DFT results

Measurements on unstrained BN (P-6m2) find an optical gap of 6.04 eV (deep-UV cryogenic micro-photoluminescence of the exciton). BN in No. 187 (+2% biaxial strain in the (0001) plane) was studied in GW (G0W0 from PBE), where its computed energy band gap equals 5.8 eV. AuAg2Sn intermetallic in No. 225 was studied in PET-MAD-S 1.6 (machine-learned potential), where its lowest optical-branch frequency at the BZ center (negative for an imaginary mode) equals 72.46 cm^-1. Ti2VC3 in Immm (+1% biaxial strain in the (100) plane) was studied in DFT-PBEsol, where its volume per atom equals 10 Å³/atom. Within PET-OMat-S (machine-learned potential), the titanium cobalt palladium silicide TiCoPd3Si10 in No. 160 is found to have a Hill shear modulus of 40.67 GPa, a Young's modulus (Voigt–Reuss–Hill average) of 110.0 GPa, an elastic modulus C11 of 174.3 GPa, an elastic modulus C12 of 93.27 GPa, an elastic modulus C13 of 96.54 GPa and an elastic modulus C33 of 201.0 GPa. Experimentally, CV (Fm-3m) has a volume of 9.14 Å³/atom (diffraction). WC-type CV was studied in PET-OMat-S (machine-learned potential), where its volume per atom equals 9 Å³/atom. As measured, Cs4Au6S5 (P31m) has a volume of 32.04 Å³/atom (diffraction). Within DFT-PBEsol, the cesium gold sulfide Cs4Au6S5 in No. 157 is found to have a volume per atom of 32 Å³/atom. Within MACE-MPA-0 (machine-learned potential), HgSSeZn in No. 160 is found to have a bulk modulus B_0 of 52 GPa. When unstrained SrTiO3 (Pm-3m) is measured, the band gap is 3.2 eV (powder, photoelectrochemical photocurrent spectrum). Within GW (G0W0 from PBE), cubic SrTiO3 in Pm-3m (+1.5% biaxial strain in the (111) plane, other dimensions held) is found to have a computed energy band gap of 3.2 eV. the yttrium scandium aluminum nitride YScAl2N4 in No. 65 (at 16 GPa) was studied in DFT-r2SCAN, where its computed minimum direct band gap equals 1.118 eV. the titanium tungsten nitride TiWN in No. 157 was studied in DFT-PBE, where its unit cell dimension a equals 5.139 Å, its cell length c equals 4.807 Å, its mass density equals 11.13 g/cm³, its avg. NN distance r_NN equals 2.082 Å, its smallest first-neighbour distance of tungsten equals 2.073 Å and its longest W–X distance (X = first-shell neighbor) equals 2.113 Å. the hafnium ruthenium nitride Hf3RuN4 in No. 166 was studied in vdW-DF-cx, where its formation energy from the elements equals -1.6 eV/atom. Within EAM (force field), PdCo3 in R-3m is found to have a bulk modulus B_0 of 177 GPa. ordered Ga0.375Al0.625N in No. 8 (-0.5% biaxial strain in the (001) plane) was studied in HSE06@PBE, where its computed energy band gap equals 4.6 eV. Re2SSe7Ti2 in No. 156 was studied in r2SCAN+D3(BJ), where its volume per atom equals 21 Å³/atom. TiMo intermetallic in No. 166 was studied in DFT-r2SCAN, where its mass density equals 7.397 g/cm³, its avg. NN distance r_NN equals 2.679 Å, its unit cell dimension a equals 3.031 Å, its cell length c equals 12.17 Å and its minimum distance from Mo to any other atom equals 2.679 Å. Cu2SnBi intermetallic in No. 187 was studied in DFT-PBE (remark: without LO-TO splitting), where its highest-frequency Γ mode without LO–TO splitting equals 196 cm^-1.